DFT results

Li2CaNpSe4 (space group P2/m) was studied in r²SCAN, where its cell volume per atom equals 23.7 Å³/atom.
AgCrHfS4 (space group Imma) was studied in r²SCAN, where its cell volume per atom equals 20.4 Å³/atom.
C2H8Br3CdN (space group P21/c) was studied in r2SCAN+rVV10, where its cell volume per atom equals 13.6 Å³/atom.
Within r²SCAN, Ce3WN6 (space group Cmc21) is found to have a cell volume per atom of 15.0 Å³/atom.
Within r²SCAN, Ti3NbN (space group Pm-3m) is found to have a cell volume per atom of 14.5 Å³/atom.
ScPd4Ga3 (space group R-3m) was studied in r²SCAN, where its cell volume per atom equals 15.3 Å³/atom.
C6H4BF3N2Se (space group P-1) was studied in r2SCAN+rVV10, where its cell volume per atom equals 11.2 Å³/atom. In the lab, C6H4BF3N2Se (P-1) shows a volume of 11.80 Å³/atom (296 K, diffraction).
BaCa2PdO5 (space group Immm) was studied in r²SCAN, where its cell volume per atom equals 13.9 Å³/atom.
YBi2PuO8 (space group C2/m) was studied in r²SCAN, where its cell volume per atom equals 16.2 Å³/atom.
Within r²SCAN, BaZnGaGe2 (space group I-4m2) is found to have a cell volume per atom of 22.4 Å³/atom.
Within r2SCAN+rVV10, C5H14N2O7Se2V (space group P21) is found to have a cell volume per atom of 9.4 Å³/atom. In experiments on it, the volume is 9.72 Å³/atom (100 K, diffraction).
Within r²SCAN, LuMn2Ge2 (space group I4/mmm) is found to have a cell volume per atom of 17.2 Å³/atom.